Computed values

We ran DFT (PBEsol) on willemite-II Si$_{3}$N$_{4}$ (I$\bar{4}$3d) (remark: without LO-TO splitting) and found that its top zone-centre optical mode is 921 cm⁻¹. Experiment gives Si3N4 (P63/m) a highest zone-centre phonon of 1047 cm⁻¹ (Raman).